{"compound": "SiGe", "space_group": "Pmma", "system": "+2.4% biaxial strain in the (100) plane", "observed": "Si0.5Ge0.5 (diamond-type random alloy, Fd-3m): highest zone-centre phonon 490 cm⁻¹ (film, 300 K, Raman scattering)", "method": "MACE-MPA-0 (machine-learned potential)", "remark": "without LO-TO splitting", "maximum zone-center phonon frequency (no LO-TO splitting) [cm⁻¹]": 396}